First-principles data

When Heusler Ni2MnSn is calculated with r2SCAN+D3, the volume is 13 Å³ per atom. Measurements on it find a volume of 13.91 Å³/atom (diffraction).
When calciotantite (CaTa4O11) is calculated with vdW-DF3-opt2, the theoretical least direct gap is 3.67 eV. In the lab, it shows a band gap of 4.5 eV (optical transmission).
When V2C (space group Pbcn) is calculated with DFT-PBE, the volume is 11 Å³ per atom. When V2C (Pbcn) is measured, the volume is 10.99 Å³/atom (diffraction).
When LiOH (space group P4/nmm) (structure from r2SCAN with the rVV10 vdW correction) is calculated with RPA, the cohesive energy is 3.74 eV per atom. Measurements on LiOH (P4/nmm) find a cohesive energy of 1111.1 kJ/mol (298 K).
We ran r2SCAN+D3 on SrHfO3 (space group Pnma) and found that its lattice constant a is 5.782 Å, its lattice constant b is 8.143 Å and its lattice constant c is 5.754 Å. As measured, it has a = 4.069 Å (perovskite, pseudocubic one-formula cell, on the paper's own axes).
We ran revPBE on Sr2InNbO6 (space group P21/c) and found that its electronic permittivity is 4.74.
When BaMgF4 (space group Cmc21) is calculated with HSEsol, the electronic permittivity is 2.20.
We ran DFT-PBEsol on SnP2S6 (space group R3) and found that its volume is 23 Å³ per atom.
We ran PBE0 on HoPO4 (space group I41/amd) and found that its formation energy is -3.2 eV per atom. As measured, HoPO4 (I41/amd) has a formation enthalpy of -1972 kJ/mol (powder, 298.15 K, oxide-melt solution calorimetry).
When MnWO4 (space group P2/c) is calculated with AM05, the isotropic shear modulus is 57.3 GPa, the isotropic Young's modulus is 150 GPa, the isotropic Poisson's ratio is 0.305, the elastic constant C11 is 187 GPa, the elastic constant C12 is 81.2 GPa and the elastic constant C13 is 98.8 GPa.
When alpha-BeSO4 is calculated with DFT-r2SCAN, the volume is 12 Å³ per atom. Experimentally, it has a volume of 11.59 Å³/atom (diffraction).
When cubic Laves phase LaAl2 (space group Fd-3m) is calculated with SCAN, the bulk modulus is 70 GPa. Measurements on it find a bulk modulus of 69 GPa.
When rock-salt CsH (space group Fm-3m) is calculated with r2SCAN+D3, the elastic constant C33 is 26.9 GPa, the elastic constant C44 is 4.5 GPa and the elastic constant C66 is 4.5 GPa.
When LuCd4O(BO3)3 (space group Cm) (r²SCAN-relaxed geometry) is calculated with CAM-B3LYP, the theoretical band gap is 6.9 eV.
We ran revPBE on K2S (space group Fm-3m) and found that its volume is 36 Å³ per atom. In the lab, it shows a volume of 33.65 Å³/atom (diffraction).
We ran PET-OMat (a learned potential that was trained on PBE), at its own relaxed structure and not DFT's on α-SnO (space group P4/nmm) and found that its formation energy is -1.3 eV per atom. In experiments on it, the formation enthalpy is -280.7 kJ/mol (298 K).
We ran DFT-r2SCAN on PrNi5 (space group P6/mmm) and found that its formation energy is -0.2 eV per atom. Measurements on it find a formation enthalpy of -160.6 kJ/mol (CaCu5 type).
We ran optB86b-vdW on NaBrO3 (space group P213) and found that its elastic constant C33 is 62.2 GPa, its elastic constant C44 is 16.8 GPa and its elastic constant C66 is 16.8 GPa. In the lab, NaBrO3 (P213) shows a C44 of 15.1 GPa (single crystal, 298 K, ultrasonic).
We ran r2SCAN0 on Ba5Ta4O15 (space group P-3m1) and found that its theoretical least direct gap is 5.75 eV.
When scheelite-type NaIO4 is calculated with r2SCAN+rVV10, the cohesive energy is 3.08 eV per atom.
When K2Mo3O10 (space group C2/c) is calculated with PBE+D3 (remark: of the electrons alone, at long wavelengths), the refractive index is 1.81 and the birefringence is 0.103.
We ran PBE0 on Cs2AgBiBr6 double perovskite (remark: the highest polar mode's) and found that its TO phonon at Γ is 129 cm⁻¹.
When pyrophanite (MnTiO3) is calculated with LAK, the spin moment of Mn is 4.12 μB. In the lab, it shows an ordered moment of 4.6 μB (for Mn, neutron diffraction).
We ran OFR2 on Ti3GeC2 (space group P63/mmc) and found that its isotropic shear modulus is 135 GPa, its isotropic Young's modulus is 326 GPa, its isotropic Poisson's ratio is 0.211, its elastic constant C11 is 374 GPa, its elastic constant C12 is 99.2 GPa and its elastic constant C13 is 101 GPa. Experiment gives Ti3GeC2 (P63/mmc) a shear modulus of 145 GPa (polycrystal, 298 K, resonant ultrasound spectroscopy), a Young's modulus of 323 GPa (ceramic) and a Poisson's ratio of 0.19 (300 K, ultrasonic pulse echo).
When RhAs3 (space group Im-3) is calculated with vdW-DF3-opt2, the isotropic shear modulus is 75.1 GPa, the isotropic Young's modulus is 187 GPa, the isotropic Poisson's ratio is 0.243, the elastic constant C11 is 230 GPa, the elastic constant C12 is 66.4 GPa and the elastic constant C13 is 66.4 GPa.
When LiCa3OsO6 (space group R-3c) is calculated with revPBE+D3, the spin moment of Os is 1.22 μB. As measured, it has an ordered moment of 2.2 μB (for Os, neutron powder diffraction).
When HgIn2Te4 (space group I-42m) is calculated with vdW-DF2, the bulk modulus is 21 GPa. In the lab, it shows a bulk modulus of 29.9 GPa (defect stannite, single crystal, ultrasonic pulse superposition).
When Rb(H2SeO3)(HSeO3) (space group P212121) (r²SCAN-relaxed geometry) is calculated with CAM-B3LYP, the theoretical least direct gap is 8.90 eV. Experimentally, Rb(H2SeO3)(HSeO3) (P212121) has an optical gap of 4.84 eV (single crystal, 293 K, optical absorption edge).
When honeycomb Na2IrO3 is calculated with HSEsol, the volume is 11 Å³ per atom.
We ran rev-vdW-DF2 on RbBa2P5O15 (space group Pc) and found that its theoretical band gap is 5.2 eV.
When tetragonal Mo5Si3 (space group I4/mcm) is calculated with DFT-r2SCAN, the cohesive energy is 5.66 eV per atom.
We ran MS2 on Na3Sn2ClF6 (space group R-3c) and found that its lattice constant a is 5.712 Å and its lattice constant c is 43.194 Å. Experiment gives Na3Sn2ClF6 (R-3c) a = 5.741, c = 43.503 Å (296 K, X-ray diffraction).